formula & symmetry & system & functional & remark & result & experiment \\
\hline
Co6Pd & C2/m, #12 & - & MEAM (force field) & without LO-TO splitting & highest zone-center phonon 359 cm-1 & - \\
ScInN2 & R-3m, #166 & aluminum at the scandium position (AlSc), 1 out of 7 & PBE & - & substitution energy 2.1 eV & - \\
copper disulphide (CuS2) & Pa-3, #205 & neutral sulfur vacancy (VS), 24-atom host supercell & PBE & - & density of states within about 0.4 eV of the Fermi level 0.537 states/eV per atom & - \\
8H-ZnS & P63mc & Sb substituting for S (site 4 of 4), 1 in 24 & PET-OMat-S (machine-learned potential) & - & substitution energy 3.1 eV & - \\
beta-trigermanium tetranitride(0001) surface & - & 4.7-Å-thick slab & PBE & - & surface energy 2.0 J/m2 & - \\
Ga2AlAsSb2 & Imm2 & (100) surface, 8.6 Å film & r2SCAN & - & surface energy 0.6 J/m2 & - \\
2H-carborundum & P6_3mc, #186 & phosphorus at the silicon position (PSi), doped at 1 in 18, biaxially strained by -0.75% in the (0001) plane & MACE-MPA-0+D3(BJ) (machine-learned potential) & - & substitution energy 1.1 eV & - \\
AlN & Fm-3m & (001) surface, 8.1 Å film & rSCAN & - & ionization potential 5.0 eV & AlN (P63mc): ionisation energy 9.5 eV (air-exposed epitaxial film, unchanged after sputter and anneal, synchrotron ARUPS) \\
β-manganese monoboride(001) surface & - & 4.1-Å-thick slab & PBE & doubtful & density of states within about 0.2 eV of the Fermi level 0.406 states/eV per atom; spin polarisation near the Fermi level 40.36 %; largest spin moment on one atom 3.010 μB & - \\
L10 PdAu & - & - & PBE & - & elastic Debye temperature 218.1 K & - \\
4H-stannic sulfide & - & 2D sheet, 1 ML & HSE06@PBE & - & calculated smallest direct gap 2.661 eV & bulk SnS2 (P-3m1): smallest direct gap 2.88 eV (optical measurement) \\
hcp elemental gadolinium(0001) surface & P6_3/mmc, #194 & 8.7-Å-thick slab & PBE & - & mean distance to the nearest neighbour 3.525 Å; distance between the film's outermost nuclei 5.658 Å; shortest distance between two atoms 3.525 Å & - \\
FeSi-type ruthenium monosilicide & - & neutral ruthenium vacancy (VRu), 32-atom supercell, Si-rich conditions & revTPSS & doubtful: it includes the strain energy of another functional's geometry & formation energy 0.5 eV & - \\
face-centered cubic titanium(110) surface & - & 14.3-Å-thick slab & WC & - & surface energy 2.2 J/m2 & Ti (phase not stated): mean surface energy 1.7 J/m² (high temperature, printed temperature unit doubtful) \\
TaNb3Se8 & P2/m, #10 & neutral selenium vacancy (VSe) (site 4 of 4), 24-atom host supercell & WC & - & density of states within about 0.4 eV of the Fermi level 0.618 states/eV per atom & - \\
Fe & Fm-3m & (110) surface, 10.8 Å film & LDA & doubtful: it includes the strain energy of another functional's geometry & surface energy 3.9 J/m2 & Fe (bcc, Im-3m): mean surface energy 2.1 J/m² \\